DFT results

Within r²SCAN, ZrSiC2 [P63mc] is found to have a calculated direct gap E$_g$,dir of 1.200 eV. cubic potassium hexabromoselenate(IV) [Fm-3m] was studied in GLLB-SC, where its calculated direct gap E$_g$,dir equals 3.261 eV. InGa3O6 [R3] was studied in HSE06@PBE, where its calculated direct gap E$_g$,dir equals 3.550 eV. Experiment gives In0.5Ga1.5O3 (alloy, monoclinic beta-Ga2O3 type (dominant), C2/m) a band gap of 4.55 eV (film). Within GW (G0W0@PBE), trigonal zirconium disulphide [P-3m1] is found to have a calculated direct gap E$_g$,dir of 2.365 eV. Within HSEsol, trigonal ScAlN$_2$ [P3m1] is found to have a calculated direct gap E$_g$,dir of 4.454 eV. trigonal InGa$_3$S$_4$ [P3m1] (+1% biaxial strain in the (0001) plane) was studied in PBEsol+D3(BJ), where its calculated direct gap E$_g$,dir equals 1.063 eV. triclinic W$_4$S$_5$Se$_3$ [P1] was studied in GW (G0W0@PBE), where its calculated direct gap E$_g$,dir equals 1.501 eV. rhombohedral K$_4$HgAs$_2$ [R-3m] was studied in r²SCAN, where its calculated direct gap E$_g$,dir equals 1.142 eV. Within RPBE, orthorhombic MgCdPCl [Pmm2] is found to have a calculated direct gap E$_g$,dir of 1.784 eV. rhombohedral Hf$_2$ZrSiO$_8$ [R3m] was studied in GGA-PBEsol, where its calculated direct gap E$_g$,dir equals 2.400 eV. monoclinic SnZnO$_2$ [C2/m] was studied in rev-vdW-DF2, where its calculated direct gap E$_g$,dir equals 0.764 eV. GaBiO4 [P3121] (+1.5% biaxial strain in the (0001) plane) was studied in HSE06@PBE, where its calculated direct gap E$_g$,dir equals 2.409 eV. Within r²SCAN+SOC, tetragonal yttrium orthotantalate [P-4m2] (at 6 GPa) is found to have a calculated direct gap E$_g$,dir of 3.357 eV. Measurements on YTaO4 (C2/c) at ambient pressure find an optical gap of 5.0 eV (single crystal, absorption edge from Tauc plots of polarized transmittance). Within rev-vdW-DF2, monoclinic Sn$_2$Ge$_2$SSe$_3$ [Pm] is found to have a calculated direct gap E$_g$,dir of 0.862 eV. Ba2SrZr3O9 [Pmm2] was studied in GGA-PBE, where its calculated direct gap E$_g$,dir equals 3.486 eV. ScTlSeTe [R3m] (on the lattice of ErTlSeTe) was studied in r²SCAN, where its calculated direct gap E$_g$,dir equals 1.055 eV. Within HSE06@PBE, orthorhombic SnGeO$_4$ [Cmmm] (+1.2% uniaxial strain along [010]) is found to have a calculated direct gap E$_g$,dir of 2.744 eV. Within r²SCAN, rhombohedral cadmium carbodiimide [R-3m] is found to have a calculated direct gap E$_g$,dir of 2.772 eV. brannerite-type zinc metavanadate [C2/m] (at 2 GPa) was studied in HSE, where its calculated direct gap E$_g$,dir equals 3.571 eV. Experiment gives ZnV2O6 (C2/m) at ambient pressure a smallest direct gap of 2.6 eV (powder, diffuse reflectance). wurtzite gallium monoarsenide [P6$_3$mc] (+3.6% uniaxial strain along [0001], other dimensions held) was studied in B3LYP, where its calculated direct gap E$_g$,dir equals 1.199 eV. When unstrained GaAs (cubic, F-43m) is measured, the band gap is 1.35 eV. rhombohedral In$_3$Ga$_2$P$_2$As$_3$ [R3m] (-0.5% biaxial strain in the (0001) plane) was studied in r²SCAN+rVV10, where its calculated direct gap E$_g$,dir equals 0.338 eV. Within GW (G0W0@PBE), rutile tin(IV) oxide (+1% biaxial strain in the (001) plane) is found to have a calculated direct gap E$_g$,dir of 1.642 eV. Experimentally, unstrained SnO2 (rutile, P42/mnm) has a band gap of 3.7 eV (0 K). Within HSE06@PBE, ice VIII (dihydrogen monoxide) (+0.5% biaxial strain in the (001) plane) is found to have a calculated direct gap E$_g$,dir of 7.513 eV. Experimentally, unstrained H2O (ice, P63/mmc) has an optical gap of 7.4 eV (ultraviolet absorption edge). Within GGA-PBE, trigonal MgCdZnO$_3$ [P3m1] (-3% biaxial strain in the (0001) plane, other dimensions held) is found to have a calculated direct gap E$_g$,dir of 1.344 eV.